Simulation summary

r2SCAN run on beta-cristobalite-type GeO2 (space group I-42d), (001)-plane biaxial strain: +2% finished: a-axis lattice constant = 5.159 Å, cell length c = 7.396 Å, calculated density = 3.530 g/cm3, mean NN distance = 1.749 Å, shortest O nearest-neighbour distance = 1.749 Å, maximum first-shell bond length around oxygen = 1.749 Å; vs lab value: unstrained GeO2 (rutile structure, P42/mnm): density = 6.279 g/cm³ (298 K)
r2SCAN run on SrS3 (space group P-42_1m) finished: a-axis lattice constant = 6.752 Å, cell length c = 3.961 Å, calculated density = 3.380 g/cm3, mean NN distance = 2.337 Å, mean bond length at the Sr site for 12-fold coordination = 3.264 Å
r2SCAN run on chalcopyrite MgGeAs2 finished: a-axis lattice constant = 5.962 Å, cell length c = 11.10 Å, calculated density = 4.154 g/cm3, mean NN distance = 2.482 Å
r2SCAN run on ordered Ge0.25Si0.75C (space group P-4m2), +3% strain applied along the [001] axis finished: a-axis lattice constant = 3.097 Å, cell length c = 9.076 Å, calculated density = 3.908 g/cm3, mean NN distance = 1.910 Å, shortest Ge nearest-neighbour distance = 1.969 Å, maximum first-shell bond length around germanium = 1.969 Å
r2SCAN run on Al2GaB2N5 (space group Imm2), P = 8 GPa finished: a-axis lattice constant = 2.842 Å, b = 14.13 Å, cell length c = 4.175 Å, calculated density = 4.266 g/cm3, mean NN distance = 1.677 Å, shortest N nearest-neighbour distance = 1.568 Å
r2SCAN+D3(BJ) run on 3R-TaS2 finished: a-axis lattice constant = 3.319 Å, cell length c = 18.32 Å, calculated density = 6.985 g/cm3, mean NN distance = 2.466 Å, shortest Ta nearest-neighbour distance = 2.465 Å, maximum first-shell bond length around tantalum = 2.467 Å; vs lab value: a = 3.32, c = 17.94 Å (3-layer polytype, powder X-ray diffraction); TaS2 (phase not stated): density = 6.9 g/cm³
r2SCAN run on CsNbCl6 (space group R-3), at 8 GPa finished: a-axis lattice constant = 8.770 Å, cell length c = 8.213 Å, calculated density = 3.994 g/cm3, mean NN distance = 2.459 Å
r2SCAN+D3(BJ) run on ordered As2Se1.5Te1.5 (space group Cm), (100)-plane biaxial strain: -2% finished: a-axis lattice constant = 20.00 Å, b = 3.826 Å, cell length c = 6.637 Å, calculated density = 6.053 g/cm3, mean NN distance = 2.682 Å, shortest Se nearest-neighbour distance = 2.515 Å
PBEsol run on Mn4Fe (space group I4/m), P = 8 GPa finished: a-axis lattice constant = 5.478 Å, cell length c = 3.397 Å, calculated density = 8.977 g/cm3, mean NN distance = 2.402 Å, shortest Mn nearest-neighbour distance = 2.395 Å, maximum first-shell bond length around manganese = 2.473 Å
r2SCAN run on Ga2AlPSb2 (space group Imm2) finished: a-axis lattice constant = 4.177 Å, b = 12.54 Å, cell length c = 5.907 Å, calculated density = 4.732 g/cm3, mean NN distance = 2.469 Å
r2SCAN run on NiSc2Mg2 (space group Fmmm) (remark: doubtful: the k-mesh, or the interpolation on it, may be too coarse) finished: a-axis lattice constant = 4.475 Å, b = 4.479 Å, cell length c = 20.22 Å, calculated density = 3.232 g/cm3, mean NN distance = 2.889 Å, mean bond length at the Mg site for 12-fold coordination = 3.210 Å
HSE06 run on ordered Cd0.8Hg0.2S (space group R3m), P = 8 GPa finished: a-axis lattice constant = 4.025 Å, cell length c = 49.20 Å, calculated density = 5.849 g/cm3, mean NN distance = 2.462 Å, S-site bond length averaged over the 4 nearest neighbours = 2.463 Å; vs lab value: Cd0.8Hg0.2S (phase not stated) at ambient pressure: density = 5.492 g/cm³ (orthorhombic, X-ray density from lattice parameters)
PBEsol run on half-Heusler PdErSb finished: a-axis lattice constant = 6.512 Å, calculated density = 9.512 g/cm3, mean NN distance = 2.820 Å; vs lab value: a = 6.472 Å (single crystal, single-crystal X-ray diffraction)
r2SCAN+rVV10 run on Sn3S4Te2 (space group P3m1) finished: a-axis lattice constant = 3.796 Å, cell length c = 18.79 Å, calculated density = 5.237 g/cm3, mean NN distance = 2.676 Å
r2SCAN+D3(BJ) run on Cr2S3Se (space group P3m1), at 4 GPa finished: a-axis lattice constant = 3.044 Å, cell length c = 11.71 Å, calculated density = 4.930 g/cm3, mean NN distance = 2.286 Å, shortest Cr nearest-neighbour distance = 2.259 Å, maximum first-shell bond length around chromium = 2.380 Å
r2SCAN run on FeGaGe (space group F-43m) (remark: doubtful: a missing or small moment may come from starting with too little spin, or none) finished: a-axis lattice constant = 5.609 Å, calculated density = 7.460 g/cm3, mean NN distance = 2.429 Å
r2SCAN run on Ti2Se (space group P6_3/mmc) finished: a-axis lattice constant = 3.284 Å, cell length c = 11.27 Å, calculated density = 5.513 g/cm3, mean NN distance = 2.592 Å
r2SCAN+D3(BJ) run on MoTaSe3Te (space group P3m1) finished: a-axis lattice constant = 3.434 Å, cell length c = 13.19 Å, calculated density = 7.909 g/cm3, mean NN distance = 2.592 Å
HSE06 run on BaSiF6 (space group R-3m) finished: a-axis lattice constant = 7.238 Å, cell length c = 7.022 Å, calculated density = 4.369 g/cm3, mean NN distance = 1.836 Å; vs lab value: a = 7.185, c = 7.01 Å (298 K, X-ray powder diffraction), density = 4.279 g/cm³ (288 K)
PBEsol run on AgTlSe2 (space group R-3m) finished: a-axis lattice constant = 4.013 Å, cell length c = 19.40 Å, calculated density = 8.658 g/cm3, mean NN distance = 2.776 Å, shortest Se nearest-neighbour distance = 2.723 Å, maximum first-shell bond length around selenium = 2.936 Å
HSE06 run on Al2AsSb (space group I-42d) finished: a-axis lattice constant = 5.928 Å, cell length c = 11.81 Å, calculated density = 4.010 g/cm3, mean NN distance = 2.523 Å, mean bond length at the Al site for 4-fold coordination = 2.567 Å
r2SCAN run on ordered Sc2Se1.5S0.5Te (space group C2), (010)-plane biaxial strain: -1% finished: a-axis lattice constant = 6.553 Å, b = 12.75 Å, cell length c = 6.553 Å, calculated density = 4.455 g/cm3, mean NN distance = 2.666 Å, shortest Te nearest-neighbour distance = 2.889 Å
r2SCAN run on TiMoN2 (space group P312) finished: a-axis lattice constant = 4.943 Å, cell length c = 5.553 Å, calculated density = 7.286 g/cm3, mean NN distance = 2.141 Å
r2SCAN run on hexagonal-diamond Ge (space group P63/mmc) finished: a-axis lattice constant = 3.997 Å, cell length c = 6.600 Å, calculated density = 5.285 g/cm3, mean NN distance = 2.452 Å; vs lab value: Ge (P63/mmc): a = 3.986, c = 6.577 Å (nanostructure, synchrotron X-ray diffraction); Ge (diamond, Fd-3m): density = 5.327 g/cm³ (298 K)